Simulation summary

| formula | space group | case | method | remark | result | experimental value |
|---|---|---|---|---|---|---|
| (11-20) Zn3Hg2S4Se surface | #160 | 4.0-Å-thick slab | r²SCAN | - | mean distance to the closest neighbouring atom 2.317 Å; film thickness measured between the outermost atomic centers 2.558 Å; shortest interatomic distance 2.247 Å | - |
| SnSSe | P3m1 | neutral S vacancy (site 2 of 2), 24-atom cell | PBE+D3(BJ) | - | average outward breathing displacement of the defect's nearest neighbours 0.024 Å; displacement d_max of the most displaced host atom 0.694 Å | - |
| (11-20) Zn2CdO3 surface | #156 | 6.7-Å-thick slab | PBEsol+D3 | - | valence band maximum below the vacuum level 5.84 eV | - |
| ZrHf2S4Se2 | #12 | freestanding sheet, 2L | r²SCAN | - | harmonic mean of the directional hole effective masses 0.243 mₑ | - |
| CrNbC2 | P-6m2 | (11-20) surface, 4.4 Å film | GGA-PBE | doubtful | E_vac − EF 3.92 eV | - |
| SnHfSi2O8 | P-1 | - | HSE06 | - | calculated bandgap energy 4.42 eV | - |
| WAsBr | #6 | freestanding sheet, 2L | rev-vdW-DF2 | - | near-Fermi-level density of states (DOS, window half-width ≈ 0.2 eV) 0.455 states/eV per atom | - |
| BiPd4Sr2AsP2 | #38 | - | SevenNet-0 (machine-learned potential) | - | formation energy -0.76 eV/atom | - |
| (010) NiPdSi2 surface | #31 | 16.1-Å-thick slab | GGA-PBEsol | - | E_vac − EF 4.84 eV | - |
| PtSeS | #156 | - | LDA | - | near-Fermi-level density of states (DOS, window half-width ≈ 0.4 eV) 0.169 states/eV per atom | - |
| InGa3P4 | Cm | - | GGA-PBE | doubtful | static dielectric constant 13.1 | - |
| scheelite-type KO4I | - | neutral V_I defect, cell size N_atoms = 24 | GGA-PBE | - | average outward breathing displacement of the defect's nearest neighbours -0.475 Å; displacement d_max of the most displaced host atom 1.346 Å | - |
| V2S3Se | P3m1 | Te substituting for S (site 3 of 3), 1 in 12 | PBE+D3(BJ) | - | near-Fermi-level density of states (DOS, window half-width ≈ 0.4 eV) 0.493 states/eV per atom; near-EF spin polarization -14.77 %; total spin moment ms of the cell 6.634 μB; max. atomic spin moment ms 0.767 μB | - |
| NiTeSe | #156 | - | GGA-PBEsol | - | near-Fermi-level density of states (DOS, window half-width ≈ 0.2 eV) 0.487 states/eV per atom; Fermi velocity averaged over the Fermi surface 5.563 10⁵ m/s | - |
| AlIn4P4As | #160 | - | PET-OMAD-S (machine-learned potential) | without LO-TO splitting | highest Γ-point phonon frequency 425 cm⁻¹ | - |
| Ge2SiN4 | #9 | neutral V_Si defect, 28-atom cell, chemical potentials of the pure elements | GGA-PBE | - | ΔEf 9.56 eV | - |
| (11-20) AuNiMn2Sb2 surface | #160 | 4.3-Å-thick slab | GGA-PBEsol | doubtful: differences from other cells or methods may come from unequal k-meshes, smearings or other settings | max. atomic spin moment ms 3.884 μB | - |
| NbTaP2 | #7 | - | r²SCAN | - | average volume per atom 15.8 Å³/atom | - |
| Pt10Cd2AsP | I4/mmm | - | GGA-PBEsol | doubtful: it includes the strain energy of another functional's geometry | formation energy -0.22 eV/atom | - |
| CsGeBr2Cl | #8 | - | PET-MAD-S 1.6+D3(BJ) (machine-learned potential) | - | formation energy -1.48 eV/atom | - |
| InAlNb6 | #200 | - | SCAN | doubtful: it includes the strain energy of another functional's geometry | mixing energy relative to Nb3Al and Nb3In in the Pm-3n structure -2.293 meV atom⁻¹ | - |
| (11-20) YCuOS surface | #160 | 7.6-Å-thick slab | WC | doubtful: it includes the strain energy of another functional's geometry | surface formation energy 0.99 J/m^2 | - |
| Hf4C3N | Pm-3m | neutral Hf vacancy (next to 4 C and 2 N), 32-atom cell | r²SCAN | - | near-Fermi-level density of states (DOS, window half-width ≈ 0.4 eV) 0.164 states/eV per atom | - |
| rock-salt AgCl | #225 | Mn_Ag defect, sublattice concentration 1/16 | GGA-PBE | doubtful: it includes the strain energy of another functional's geometry | energy of substitution 0.07 eV | - |
| (100) Sn2SSe surface | #31 | 6.2-Å-thick slab | r²SCAN | - | valence band maximum below the vacuum level 5.03 eV | - |
| (0001) ReW3 surface | #166 | 5.4-Å-thick slab | revPBE | - | E_vac − EF 4.19 eV | - |
| AgBiS2 | R-3m | (11-20) surface, 4.1 Å film | PBEsol+D3(BJ) | - | calculated minimum direct energy gap 2.276 eV | - |
| SnC | #186 | neutral V_C defect (site 2 of 3), tin-rich, 36 atoms/cell | MACE-MPA-0 (machine-learned potential) | - | ΔEf 1.30 eV | - |
| Ti | #225 | Hf_Ti defect, sublattice concentration 1/27 | GGA-PBEsol | - | energy of substitution 0.21 eV | - |
| CsCl-type CsI | - | neutral Cs_i defect, cesium-rich, 32 atoms/cell | GGA-PBE | - | ΔEf 2.53 eV | - |
| ScTlS2 | P63/mmc | (11-20) surface, 9.3 Å film | HSE06 | - | calculated bandgap energy 2.14 eV | bulk ScTlS2 (P63/mmc): band gap = 1.51 eV (optical) |
| AlScBr5Cl | #1 | - | PET-OMat-S (machine-learned potential) | - | formation energy -1.52 eV/atom | - |